First-principles data

| crystal | space group | expt. | functional | Cu spin magnetic moment m_s [μ_B] |
|---|---|---|---|---|
| strontium copper oxychloride | I4/mmm | ordered moment = 0.34 μB (for Cu, neutron diffraction) | r2SCAN+D4 | 0.50 |